DFT results

Ga2AlBAs4 (P3m1); PET-OMAD-S (machine-learned potential); cell volume per atom 20.4 Å3/atom
rhombohedral Cd1 Te2 Zn1 (R3m, #160), uniaxial [11-20] strain of +2%; GGA-PBE; calculated band gap E<sub>g</sub> 0.56 eV
AuCuSb (Pmm2), -1.5% biaxial strain in the (001) plane; PW91; density of electronic states g(E) within roughly 0.2 eV on either side of the Fermi level 0.380 states/eV per atom
rhombohedral Cd2 Pb2 S5 Sn1 (R3m, #160); PET-MAD-S 1.6 (machine-learned potential); minimum optical phonon frequency ω<sub>min</sub> at the Γ point (imaginary modes negative) 33.56 cm-1
Fe3Ge (Pm-3m); GGA-PBEsol (remark: without LO-TO splitting); top zone-centre optical mode 287 cm-1
orthorhombic As1 Au1 K2 (Cmcm, #63), ε<sub>biax</sub> = +1% in the (001) plane; GGA-PBE; cell volume per atom 30.9 Å3/atom
tetragonal Mn1 Pt1 Sb1 (I-4m2, #119); vdW-DF-cx (remark: not the ground state); density of electronic states g(E) within roughly 0.4 eV on either side of the Fermi level 0.485 states/eV per atom; maximum local spin moment 3.933 Bohr magnetons [experiment: Mn1 Pt1 Sb1 (half-Heusler, F-43m): ordered moment 4.02 μB (for Mn, spin moment only, XMCD sum rules)]
monoclinic C2 N3 Nb2 W3 (Pm, #6), ε<sub>biax</sub> = +1% in the (010) plane; TPSS; density of electronic states g(E) within roughly 0.2 eV on either side of the Fermi level 0.171 states/eV per atom
trigonal Re2 Se1 Te3 (P3m1, #156); rev-vdW-DF2; density of electronic states g(E) within roughly 0.2 eV on either side of the Fermi level 0.939 states/eV per atom; spin polarization near the Fermi level 11.88 %; maximum local spin moment 0.519 Bohr magnetons
WMoS4 (P-3m1), -1% biaxial strain in the (0001) plane; GLLB-SC; calculated direct gap E<sub>g</sub>,dir 1.960 eV [experiment: unstrained WMoS4 (alloy, P63/mmc): smallest direct gap 1.92 eV (80 K, reflectance)]
trigonal C2 K2 Pt1 (P-3m1, #164), uniaxial [11-20] strain of +1%; GGA-PBE (remark: doubtful); effective mass of electrons 0.26 mₑ
tetragonal Cd2 S1 Te1 (P-4m2, #115), ε<sub>biax</sub> = +1.5% in the (110) plane; GW (G₀W₀@PBE); calculated band gap E<sub>g</sub> 1.00 eV
WS2, sheet; HSE06@PBE; IP 5.90 eV
tetragonal In1 La2 O6 Sc1 (P4/mmm, #123); HSE03; calculated band gap E<sub>g</sub> 3.53 eV
rhombohedral Al1 Co1 (R-3m, #166), ε<sub>biax</sub> = +2% in the (0001) plane; LDA (VWN); calculated band gap E<sub>g</sub> 0.00 eV [experiment: unstrained Al1 Co1 (Pm-3m): band gap 0 eV (metallic, no gap)]
BaSrTi2O6 (Fm-3m), +2.4% biaxial strain in the (110) plane; r2SCANh; calculated band gap E<sub>g</sub> 2.85 eV [experiment: BaSrTi2O6 (alloy, Pm-3m): band gap 3.46 eV (film, optical absorption edge)]
tetragonal Cu2 O4 Si1 (I4<sub>1</sub>/amd, #141); GGA-PBEsol; magnetization M 0.26 μB per atom
AlW2Mo3 (Pm); LDA; density of electronic states g(E) within roughly 0.2 eV on either side of the Fermi level 0.565 states/eV per atom
orthorhombic O1 Sn1 Ti2 (Cmmm, #65); RPBE (remark: doubtful: it includes the strain energy of another functional's geometry); enthalpy of formation -1.04 eV atom⁻¹
trigonal Hg1 Mg1 Se2 (P3m1, #156), uniaxial [1-100] strain of -1.5%; SevenNet-l3i5 (machine-learned potential); cell volume per atom 28.8 Å3/atom
monoclinic Ge1 O6 Pb1 Si1 (P2, #3); GGA-PBE; effective mass of electrons 0.69 mₑ
CaCu5-type YNi<sub>5</sub>; PET-OMat-S (machine-learned potential); enthalpy of formation -0.33 eV atom⁻¹ [experiment: formation enthalpy -204 kJ/mol (298 K, aluminium solution calorimetry)]
CsCl-type KBr, under 8 GPa pressure; PBEsol+SOC; calculated direct gap E<sub>g</sub>,dir 4.918 eV [experiment: KBr (Fm-3m) at ambient pressure: band gap 7.4 eV]
tetragonal Mn1 O6 Pb1 Ti2 (P4/mmm, #123); GGA-PBE; calculated band gap E<sub>g</sub> 1.68 eV
trigonal Al2 C1 Ge1 Mg1 (P3m1, #156), under 3 GPa pressure; r²SCAN; cell volume per atom 14.8 Å3/atom
monoclinic Al1 As3 Ga3 P1 (Pm, #6); PET-OMAD-S (machine-learned potential); cell volume per atom 22.1 Å3/atom
rhombohedral Co1 Cu2 Ni2 (R3m, #160); EAM (force field); stiffness matrix element C44 57.92 GPa
scheelite-type NaO4I (I41/a), -1.5% biaxial strain in the (001) plane; GGA-PBE; perpendicular strain ε<sub>⊥</sub> along the (001) normal 1.476 %
trigonal Cd1 Hg1 S1 Se1 (P3m1, #156); LDA; cell volume per atom 25.6 Å3/atom
rhombohedral C2 Hf1 Ti1 (R-3m, #166); PW91; cell volume per atom 11.5 Å3/atom
trigonal Al2 As2 Ga1 P1 (P3m1, #156); LDA; effective mass of electrons 0.08 mₑ
Co4NiSi10 (I4/m), -2.25% biaxial strain in the (001) plane, other dimensions held; PET-OMat-S (machine-learned potential); energy difference ΔE with respect to the unstrained lattice 17.77 meV per atom; average of the two in-plane principal stresses (tension taken as positive) -10.37 GPa